NbTaSeSTe<sub>2</sub> in P3m1, trigonal, superlattice with a 2 + 2 repeat
functional: rev-vdW-DF2
formation energy per atom: -0.68 eV per atom

wurtzite AlP in P6<sub>3</sub>mc, hexagonal
functional: GGA-PBE
unit cell dimension a: 3.886 Å
c: 6.379 Å
density ρ: 2.307 g/cm^3
mean distance to the closest neighbouring atom: 2.382 Å
mean interatomic distance between aluminum and its 4 nearest neighbouring atoms: 2.384 Å
experiment: AlP (zincblende, F-43m): density = 2.42 g/cm³ (298 K)

AgCuLi<sub>2</sub>F<sub>4</sub> in P-6m2, hexagonal, superlattice with a 1 + 1 repeat
functional: PET-MAD-S 1.6 (machine-learned potential)
volume per atom: 10.2 Å3/atom

As2FeGaO6 in R3m
functional: PBE+rVV10L+U
remark: not the ground state
magnetic moment per atom: 0.50 Bohr magnetons per atom

BiSbSeTe<sub>2</sub>, sheet, bilayer, one layer rotated by 180°, Te directly above Bi
functional: PBE+D3(BJ)
remark: doubtful
E<sub>vac</sub> − E<sub>CBM</sub>: 5.00 eV

AgAl in P4/nmm, tetragonal
functional: EAM (force field)
volume per atom: 17.4 Å3/atom
experiment: AgAl (R-3m): volume = 17.18 Å³/atom (diffraction)

Au<sub>2</sub>AgNaO<sub>2</sub> in Cmme, orthorhombic, superlattice with a 2 + 2 repeat
functional: GGA-PBEsol
conduction-band effective mass: 1.11 m0

Ga<sub>2</sub>Al<sub>2</sub>Ba in Fmmm, orthorhombic, superlattice with a 3 + 3 repeat
functional: GGA-PBEsol
remark: doubtful: differences from other cells or methods may come from unequal k-meshes, smearings or other settings
density of states N(E) averaged over approximately E<sub>F</sub> ± 0.4 eV: 0.278 states/eV per atom

Zr2CN in P-3m1, 3 + 3 superlattice
functional: PET-OMAD-S (machine-learned potential)
volume per atom: 12.2 Å3/atom

C15 ZrFe2 in Fd-3m
functional: MACE-MPA-0 (machine-learned potential)
volume per atom: 14.7 Å3/atom
experiment: volume = 14.83 Å³/atom (diffraction)

WTe<sub>2</sub>, sheet, 2L, parallel, top-layer Te over bottom-layer W
functional: GGA-PBEsol
computed energy gap: 1.05 eV

TaSiC<sub>2</sub> in P6<sub>3</sub>mc, hexagonal
functional: PET-OMAD-S (machine-learned potential)
volume per atom: 12.2 Å3/atom

SnGeSi<sub>4</sub> in I-4m2, tetragonal, superlattice with a 1 + 1 repeat
functional: rSCAN
volume per atom: 22.8 Å3/atom

CoRhCr<sub>2</sub> in Fm-3m, cubic
functional: GGA-PBE
remark: doubtful: it includes the strain energy of another functional's geometry
formation energy per atom: 0.19 eV per atom

SnS<sub>2</sub>, sheet, 2L, θ = 0°, S aligned over a deeper S atom
functional: PBE+D3(BJ)
binding energy per unit area between the two layers: 0.305 J/m^2

VS<sub>2</sub>, sheet, bilayer, one layer rotated by 180°, S directly above V
functional: r²SCAN
density of states N(E) averaged over approximately E<sub>F</sub> ± 0.2 eV: 0.114 states/eV per atom
spin polarization P close to the Fermi level: -46.68 %
highest spin moment of any atom: 0.950 μB

CdB in P6<sub>3</sub>/mmc, hexagonal
functional: r²SCAN
remark: doubtful
density of states N(E) averaged over approximately E<sub>F</sub> ± 0.4 eV: 0.262 states/eV per atom

Sc<sub>2</sub>YN<sub>3</sub> in P-3m1, trigonal
functional: DFT-LDA
formation energy per atom: -2.19 eV per atom

GaPO<sub>4</sub> in I-4, tetragonal
functional: GW (G0W0@PBEsol)
computed energy gap: 7.94 eV
experiment: GaPO4 (P3121): band gap = 7.1 eV

Hg<sub>2</sub>CdZnMg<sub>2</sub>Te<sub>6</sub> in Pmm2, orthorhombic, superlattice with a 1 + 1 repeat
functional: r²SCAN
mean interatomic distance between zinc and its 4 nearest neighbouring atoms: 2.693 Å

CoO2, sheet, two layers, turned 180°, O over O
functional: rev-vdW-DF2
density of states N(E) averaged over approximately E<sub>F</sub> ± 0.2 eV: 0.837 states/eV per atom
spin polarization P close to the Fermi level: -56.75 %
highest spin moment of any atom: 0.643 μB
binding energy per unit area between the two layers: 0.239 J/m^2

MoWAl2N4 in P3m1, 2 + 2 superlattice
functional: GGA-PBEsol
density ρ: 7.317 g/cm^3
mean distance to the closest neighbouring atom: 1.900 Å
unit cell dimension a: 2.980 Å
c: 23.01 Å
mean interatomic distance between tungsten and its 4 nearest neighbouring atoms: 2.078 Å
mean interatomic distance between molybdenum and its 4 nearest neighbouring atoms: 2.058 Å

Al<sub>2</sub>SeS, sheet, 2L, parallel, top-layer Se over bottom-layer Al
functional: GGA-PBE
computed E<sub>g</sub>^dir: 2.549 eV

Zr<sub>3</sub>HfN<sub>4</sub> in Cmmm, orthorhombic
functional: DFT-LDA
computed energy gap: 0.00 eV

cubic SrTiO3 in Pm-3m
functional: B3LYP
computed energy gap: 3.59 eV
experiment: band gap = 3.1 eV (powder, diffuse reflectance)

chalcopyrite GaCuS<sub>2</sub> in I-42d, tetragonal
functional: r²SCAN
orientationally averaged effective hole mass (harmonic average): 0.428 m0
experiment: hole mass = 0.69 m_e (chalcopyrite)

CdMgTe<sub>2</sub> in P-4m2, tetragonal
functional: GGA-PBEsol
conduction-band effective mass: 0.12 m0

MoWS<sub>2</sub>Te<sub>2</sub> in P3m1, trigonal
functional: PBE+D3(BJ)
unit cell dimension a: 3.319 Å
c: 12.80 Å
density ρ: 8.146 g/cm^3
mean distance to the closest neighbouring atom: 2.519 Å
mean interatomic distance between sulfur and its 3 nearest neighbouring atoms: 2.421 Å

ZrS<sub>2</sub>, sheet, two monolayers in the same orientation, sulfur above sulfur
functional: PBE+D3(BJ)
unit cell dimension a: 3.637 Å
mean distance to the closest neighbouring atom: 2.556 Å
separation of the outermost nuclei along the surface normal: 9.191 Å
distance between the centres of the two layers: 6.272 Å

Hf2S2TeSe in P3m1, 2 + 2 superlattice
functional: PBE+D3(BJ)
volume per atom: 23.9 Å3/atom

NiCoFe in I4mm, tetragonal
functional: DFT-LDA
remark: doubtful: it includes the strain energy of another functional's geometry
formation energy per atom: 0.02 eV per atom

PtSeTe, sheet, bilayer, one layer rotated by 180°, Te directly above Se
functional: HSEsol
computed E<sub>g</sub>^dir: 0.959 eV